Calculated properties

Experimentally, MgTe (F-43m) has a band gap of 3.5 eV (quoted in the Experimental column of Table 1). rev-vdW-DF2 gives MgTe (space group P-3m1) a calculated lowest direct bandgap of 1.837 eV.